We ran DFT-LDA on marcasite-type OsP2 in Pnnm and found that its atomic volume is 14 Å³ per atom. In experiments on it, the volume is 14.45 Å³/atom (120 K, diffraction).